Simulation summary

Q: What does HSE06 give for Ta3Fe3Ni3AlGa2 (Imm2)?
A: The calculated band gap is 0.00 eV.

Q: What does AM05 give for SrAl2Se4 (I422) (in the CaAl2Se4 lattice)?
A: The calculated band gap is 3.00 eV.

Q: What does AM05 give for LaSeF (P63/mmc)?
A: The calculated band gap is 1.71 eV.
As measured, it has a band gap of 2.81 eV (powder, diffuse reflectance).

Task: estimate the HSEsol result for CaReF6 (R-3).
Answer: calculated band gap 3.87 eV

Q: What does LDA give for Rb2AuCuSe2 (C2/m) (uniaxially strained by -2% along [001])?
A: The calculated band gap is 1.17 eV.

Q: What does HSE06 give for Ga2Si2O7 (C2/m)?
A: The calculated band gap is 5.74 eV.

Task: estimate the GW (G₀W₀@HSE06) result for HgAlAsSe (R3m).
Answer: calculated band gap 1.33 eV

Task: estimate the PBEsol result for Y3PdMg2 (P4/mmm).
Answer: calculated band gap 0.00 eV